r2SCAN+rVV10 run on monoclinic Cs2Pd2NpTe4 [C2/m] finished: V/N = 33 Å³/atom
r2SCAN+rVV10 run on monoclinic C8H4N8Tl2 [C2/c] finished: V/N = 12 Å³/atom [measured: volume 12.35 Å³/atom (100 K, diffraction)]
r2SCAN+U run on monoclinic CaVO3 [C2/c] finished: V/N = 11 Å³/atom
DFT (r2SCAN) run on rhombohedral V2RuN [R3m] finished: V/N = 11 Å³/atom
DFT (r2SCAN) run on tetragonal Fe6GaSi [P4/mmm] finished: V/N = 12 Å³/atom
DFT (r2SCAN) run on LaIrGe [Pnma] finished: V/N = 21 Å³/atom
DFT (r2SCAN) run on triclinic ZnSnP2O7 [P-1] finished: V/N = 14 Å³/atom
r2SCAN+rVV10 run on Cs2AlBS4 [Fddd] finished: V/N = 28 Å³/atom
r2SCAN+rVV10 run on monoclinic Na2PaI8 [C2/m] finished: V/N = 44 Å³/atom
r2SCAN+U run on BaSrNiO4 [I4mm] finished: V/N = 14 Å³/atom
r2SCAN+U run on tetragonal Na2RaU2O7 [I4/mmm] finished: V/N = 16 Å³/atom
r2SCAN+U run on Na2Mn(SeO4)2·2H2O [P21/c] finished: V/N = 11 Å³/atom [measured: volume 11.38 Å³/atom (diffraction)]
DFT (r2SCAN) run on rhombohedral Ti3Nb3Sn2 [R32] finished: V/N = 18 Å³/atom
r2SCAN+rVV10 run on monoclinic C12H7Cl3 [Cc] finished: V/N = 12 Å³/atom [measured: volume 12.11 Å³/atom (173 K, diffraction)]
DFT (r2SCAN) run on Zr4CrBi2 [I4/mcm] finished: V/N = 24 Å³/atom
DFT (r2SCAN) run on SrZn2GaGe [Imm2] finished: V/N = 20 Å³/atom
DFT (r2SCAN) run on tetragonal Mg4Ag15In [P4/mmm] finished: V/N = 18 Å³/atom
r2SCAN+rVV10 run on monoclinic TaTe3 [P2_1/m] finished: V/N = 28 Å³/atom
DFT (r2SCAN) run on orthorhombic LaCu2Al4 [Pnma] finished: V/N = 18 Å³/atom
r2SCAN+U run on tetragonal MnRh2O6 [P4_2/mnm] finished: V/N = 10 Å³/atom
DFT (r2SCAN) run on La3Al2Ge2 [C2/m] finished: V/N = 27 Å³/atom
r2SCAN+rVV10 run on orthorhombic BaLaAgTe2Se [Cmcm] finished: V/N = 32 Å³/atom
DFT (r2SCAN) run on HfNb2Mo8 [C2/m] finished: V/N = 16 Å³/atom
DFT (r2SCAN) run on orthorhombic MgFe3Rh4 [Pmmm] finished: V/N = 14 Å³/atom
r2SCAN+rVV10 run on monoclinic C14H14AgClN4O6 [C2/c] finished: V/N = 9 Å³/atom
r2SCAN+U run on monoclinic KMn6(P3O10)(P2O7)2 [P2_1/m] finished: V/N = 12 Å³/atom [measured: volume 11.82 Å³/atom (diffraction)]
DFT (r2SCAN) run on orthorhombic Zr3NiPt2ZnGa2 [Amm2] finished: V/N = 17 Å³/atom
DFT (r2SCAN) run on hexagonal TaCrB4 [P6/mmm] finished: V/N = 9 Å³/atom
DFT (r2SCAN) run on hexagonal Pd3Au3Al2 [P-62m] finished: V/N = 16 Å³/atom
r2SCAN+rVV10 run on C22H22CoN8O6S2 [P-1] finished: V/N = 10 Å³/atom
DFT (r2SCAN) run on tetragonal ordered In0.8Ga0.2 [P4/nbm] finished: V/N = 25 Å³/atom
r2SCAN+U run on orthorhombic U2O2Cl4F [Cmmm] finished: V/N = 24 Å³/atom